cadmium cyanamide (CdCN2) (space group I-42d), on the lattice of ZnCN2
functional: DFT (PBEsol)
remark: doubtful: a control may not isolate what it is meant to, or may not be quite as described
computed smallest direct gap: 2.522 eV

Cu2CdGeS4 (space group I-42m)
functional: MS0
computed smallest direct gap: 0.745 eV
experimental value: Cu2CdGeS4 (orthorhombic wurtzite-like, Pmn21): band gap 2.05 eV (quoted from earlier experiment)

In4GaP2Sb3 (space group R3m)
functional: HISS
computed smallest direct gap: 0.378 eV

B2NP (space group P-4m2), at 8 GPa
functional: vdW-DF3-opt2
computed smallest direct gap: 0.450 eV